Calculated properties

cubic Ca$_{3}$F$_{8}$Sr in Pm$\bar{3}$m, (110) surface, top layer Ca$_{2}$F$_{4}$, then SrCaF$_{4}$, from the bulk band edges / r²SCAN / CBM depth below vacuum: 0.10 eV
orthorhombic BeH$_{4}$NO$_{4}$P in Pna2$_{1}$, (110) surface, top layer half a layer of O, then 2 H, from the bulk band edges / HSE / CBM depth below vacuum: 0.37 eV
tetragonal MgP$_{4}$Si$_{2}$Sr in I$\bar{4}$, (110) surface, top layer P, then SrSi, from the bulk band edges / HSE / CBM depth below vacuum: 2.37 eV
MnAlSi in I4mm, (101) surface, ending in half a plane of Si over Mn, from the bulk band edges / HSE / CBM depth below vacuum: 3.00 eV
La₃AgGeS₇ in P6₃, (112̄0) surface plane, outermost layer La, subsurface S, from the bulk band edges / HSE / CBM depth below vacuum: 1.97 eV
orthorhombic CdCl$_{3}$K in Pnma, (100) surface, top layer Cl, then K, from the bulk band edges / r²SCAN+rVV10 / CBM depth below vacuum: 3.33 eV
rutile F$_{2}$Zn, (100) surface, top layer F, then Zn, from the bulk band edges / r²SCAN / CBM depth below vacuum: 4.83 eV
orthorhombic C$_{2}$CoN$_{7}$Sr$_{6}$ in P2$_{1}$2$_{1}$2, (110) surface, top layer Sr, then N, from the bulk band edges / HSE (remark: The ionisation energy lies outside the usual range, so it may be wrong) / CBM depth below vacuum: 0.35 eV
C8H8NO9Pr in P-1, (1-10) surface, ending in half a plane of H over C, H, HO, 2 H, CO, C and CHO3, from the bulk band edges / r²SCAN+rVV10 (remark: 4f levels left out) / CBM depth below vacuum: 2.74 eV
low cordierite Al$_{4}$Mg$_{2}$O$_{18}$Si$_{5}$, (111) surface, top layer half a layer of O, then O, from the bulk band edges / r²SCAN / CBM depth below vacuum: 2.62 eV
monoclinic Ga$_{4}$O$_{7}$Sr in C2/c, (110) surface, top layer GaO, then O, from the bulk band edges / HSE / CBM depth below vacuum: 2.84 eV
trigonal Ba$_{3}$O$_{9}$Sn$_{2}$Zr in P$\bar{3}$m1, (01$\bar{1}$2) surface, top layer half a layer of O, then BaSnO, 2 O and BaZrO, from the bulk band edges / r²SCAN / CBM depth below vacuum: 2.45 eV
monoclinic S$_{3}$Sb$_{2}$ in P2$_{1}$/m, (011) surface, top layer S, then S and S, from the bulk band edges / HSE / CBM depth below vacuum: 4.45 eV
hexagonal Ba$_{3}$NP in P6$_{3}$/mmc, (0001) surface, top layer half a layer of N, then Ba$_{3}$P, from the bulk band edges / HSE / CBM depth below vacuum: 2.08 eV
monoclinic B$_{2}$Cu$_{2}$S$_{3}$Se in C2, (11$\bar{1}$) surface, top layer S, then CuB, from the bulk band edges / HSE / CBM depth below vacuum: 3.14 eV
BiCoSeO6 in P-31c, (10-12) surface, ending in 3 O over O, from the bulk band edges / HSE / CBM depth below vacuum: 4.66 eV
zinc-blende MgSe, (100) surface, top layer half a layer of Mg, then Se, from the bulk band edges / HSE / CBM depth below vacuum: 2.52 eV
triclinic C$_{11}$H$_{18}$CdO$_{10}$ in P$\bar{1}$, (101) surface, top layer H (out of CdC$_{11}$H$_{5}$O$_{5}$), then half a layer of H, O, 2 H, 2 H, half a layer of H, 2 O, CdC$_{11}$H$_{4}$O$_{5}$ (out of CdC$_{11}$H$_{5}$O$_{5}$) and 3 H, from the bulk band edges / HSE / CBM depth below vacuum: 0.98 eV
orthorhombic AuK$_{3}$Sn$_{4}$ in Pmmn, (010) surface, top layer K, then Sn, from the bulk band edges / r²SCAN (remark: The ionisation energy lies outside the usual range, so it may be wrong) / CBM depth below vacuum: 1.08 eV
CaZn2Sb2 in P-3m1, (10-12) surface, ending in Sb over Zn, from the bulk band edges / HSE / CBM depth below vacuum: 3.89 eV
MgCd4Te5 in I-4m2, (1110) surface, ending in MgCd4Te5 over MgCd4Te5, from the bulk band edges / HSE / CBM depth below vacuum: 3.99 eV
laurionite (ClHOPb), (100) surface, top layer PbH, then O, from the bulk band edges / HSE / CBM depth below vacuum: 1.60 eV
K3ZnH5 in I4/mcm, (101) surface, ending in half a plane of H over H and K, from the bulk band edges / r²SCAN / CBM depth below vacuum: 0.72 eV
Ba2YInS5 in Cmc21, (100) surface, ending in Ba2YInS5 over Ba2YInS5, from the bulk band edges / r²SCAN+rVV10 / CBM depth below vacuum: 3.11 eV
GdP5 in P21/m, (010) surface, ending in GdP over P, from the bulk band edges / HSE / CBM depth below vacuum: 3.96 eV
orthorhombic Al$_{2}$B$_{3}$HO$_{8}$ in Pnma, (011) surface, top layer Al, then H, from the bulk band edges / r²SCAN / CBM depth below vacuum: 2.55 eV
WS2 in P-6m2, (0001) surface, ending in S over W, S, S, W, S and S, from the bulk band edges / r²SCAN+rVV10 / CBM depth below vacuum: 4.12 eV [observed: WS2 (R3m): electron affinity 3.62 eV (film, 1 layer, inverse photoemission with UPS)]
rhombohedral SeTe$_{2}$ in R3m, (11$\bar{2}$0) surface, top layer half a layer of SeTe2, then SeTe2, from the bulk band edges / HSE / CBM depth below vacuum: 4.71 eV
Lu6Ge4O17 in P2/c, (10-2) surface, ending in O over half a plane of O and Lu, from the bulk band edges / HSE / CBM depth below vacuum: 2.43 eV
CuPt-ordered AsGa$_{2}$P, (11$\bar{2}$0) surface, top layer AsGa2P, then AsGa2P, from the bulk band edges / HSE / CBM depth below vacuum: 3.54 eV
orthorhombic LaO$_{9}$Ta$_{3}$ in Pnma, (001) surface, top layer 2 Ta, then O, from the bulk band edges / r²SCAN / CBM depth below vacuum: 2.64 eV
tetragonal Ba$_{2}$Fe$_{3}$O$_{8}$Y in P4/mmm, (102) surface, top layer half a layer of FeO, then Ba, from the bulk band edges / r²SCAN+U / CBM depth below vacuum: 3.10 eV